First-principles data

(0 0 1)-oriented Pb$_4$La$_2$SnTe$_9$ surface in C2/m, no. 12 | r2SCAN+rVV10 | valence band maximum below the vacuum level 5.5 eV
Ca$_3$Fe$_{12}$Ti$_{16}$GeO$_{48}$ in Cm, no. 8 | r2SCAN+U | ρ$_{calc}$ 4.74 g/cm³ | energy relative to competing phases 43 meV per atom
CsPa3O2N4 in P4/mmm, (001) surface | r2SCAN+rVV10 | E$_{surf}$ 0.4 J/m^2
Sn2Nb2O7 in C2/m | DFT-r2SCAN | net magnetization 0.0 Bohr magnetons per atom
Zr$_{16}$Nb$_3$N$_{19}$ in R$\bar{3}$, no. 148 | DFT-r2SCAN | net magnetization 0.0 Bohr magnetons per atom
AlSF in P-6m2 | DFT-r2SCAN | ρ$_{calc}$ 2.57 g/cm³ | energy relative to competing phases 231 meV per atom | cohesive energy (E$_{coh}$) 4.65 eV atom⁻¹
D022 TaAl$_3$ | r2SCAN+rVV10 | net magnetization 0.0 Bohr magnetons per atom
MgZn$_4$O$_5$ in I$\bar{4}$, no. 82 | DFT-HSE06 | theoretical min. direct gap 2.95 eV [measured: Zn0.8Mg0.2O (alloy, Fm-3m): smallest direct gap 4.73 eV (film, abstract says band gap)]
MgS$_2$O$_7$ in P1, no. 1 | DD-RSH-CAM | theoretical energy gap 11.1 eV
P$_4$O$_6$ in Cmcm, no. 63 | GW (G0W0 from r2SCAN) | theoretical energy gap 7.4 eV
Ta$_7$V$_3$O$_{20}$ in Cmmm, no. 65 | DFT-r2SCAN | net magnetization 0.0 Bohr magnetons per atom
AuTa16Mo7O48 in P-1 | r2SCAN+U | G 81 GPa | elastic modulus 210 GPa